DFT results

According to r2SCAN+rVV10, Al1 Se2 Tl1 (I4/mcm) has a density of 6.25 g/cm³, an energy above competing phases of -71 meV/atom and a cohesive energy of 3.75 eV/atom.
At the HSE06 level, F4 Fe1 Rb2 (I4/mmm) shows a volume of 18 Å³ per atom.
According to PBE, F5 H4 K1 (I41/a) has a calculated band gap of 7.4 eV.
In experiments on Ag2 O2 Pd1 (Immm), the volume is 13.56 Å³/atom (diffraction). At the r2SCAN level, Ag2 O2 Pd1 (Immm) shows a volume of 14 Å³ per atom.
According to r2SCAN, Zr2BeB3 (P-6m2) has a bulk modulus of 209 GPa.
At the r2SCAN with independent particles and HSE06's gap, where absorption reaches 1 per μm level, Li2(IO3)2(O2) (P1) (gap: HSE06, wavelength: 589, thickness: 500) (remark: by direct transitions alone, 0.05 eV above the indirect gap) shows a photon energy at which absorption reaches 1 per μm of 3.93 eV.
According to r2SCAN+U, Fe2 Li1 O6 W1 (Fdd2) has an energy of formation of -1.9 eV per atom.
At the r2SCAN level, Fe3 K2 S4 (Ibam) shows an energy of formation of -0.9 eV per atom.
According to r2SCAN, manganese(III) bromide (P-31m) has a volume of 31 Å³ per atom.
According to r2SCAN, B1 O4 Pa1 (I41/amd) has a net moment of 0.0 μB per atom.
At the r2SCAN level, P1 Ru1 Y1 (P4/nmm) shows a volume of 18 Å³ per atom.
According to r2SCAN, C4 Ru1 Sc3 (Immm) has a density of 5.12 g/cm³, an energy above competing phases of -93 meV/atom, a cohesive energy of 6.69 eV/atom and a states at Fermi level of 0.32 per eV per atom.